DFT results

* Ba1 Bi2 Mg2 (#164): HSE06 calculated Eg^dir 1.047 eV
* perovskite MgGeO3 (Pnma), +0.5% biaxial strain in the (001) plane: HSE06@PBE calculated Eg^dir 4.606 eV; vs experimental value: unstrained MgGeO3 (Pbca): optical gap 5.68 eV (polycrystal, 295 K, diffuse reflectance)
* Cd1 Hg5 Te6 (#5), (001) biaxial strain, ε∥ = +3%, ε⊥ = 0: HSE06@PBE calculated Eg^dir 1.240 eV
* ordered Ge0.75Si0.25 (#186): HSEsol calculated Eg^dir 0.688 eV
* ordered Cd0.5Zn0.5O (#115): HSEsol calculated Eg^dir 1.309 eV
* ordered Mg0.6Cd0.4O (#71): HSE06 calculated Eg^dir 3.192 eV
* wurtzite aluminium antimonide (#186): GW (G0W0 from PBEsol) calculated Eg^dir 1.642 eV; vs experimental value: AlSb (zincblende, F-43m): smallest direct gap 2.22 eV (298 K, electroreflectance)
* 2H-copper aluminum dioxide (#194): PBE0 calculated Eg^dir 4.765 eV
* ordered In0.25Sc0.75N (#187), [11-20], [0001] shear strain component = +2.25%: r²SCAN+D3(BJ) calculated Eg^dir 1.738 eV
* lead zirconate titanate 50/50 (#25), [100], [001] shear strain component = +1.12%: PBE calculated Eg^dir 2.435 eV
* Al1 As4 Ga1 In2 (#8), [100], [010] shear strain component = +4.5%: HSEsol (remark: doubtful: the step to a band edge, which was taken from another method's bands, may not hold here) calculated Eg^dir 0.593 eV
* ScAl2BN4 (Pm): HSE06 calculated Eg^dir 3.926 eV
* ditantalum pentoxide (#59): PBE calculated Eg^dir 2.817 eV; vs experimental value: Ta2O5 (Amm2): band gap 4.0 eV (powder, diffuse reflectance)
* beta-cristobalite SiO2 (I-42d): PBE+D4 calculated Eg^dir 5.996 eV; vs experimental value: SiO2 (P42/mnm): optical gap 8.75 eV (single crystal, 290 K, optical absorption threshold)
* Ba2 In1 Sb1 Se5 (#36), +1.5% uniaxial deformation along [001]: PBE+D3(BJ) calculated Eg^dir 1.296 eV
* Al1 O4 Sc1 Zn1 (#160), biaxially strained by -1% in the (0001) plane: PW91 calculated Eg^dir 3.317 eV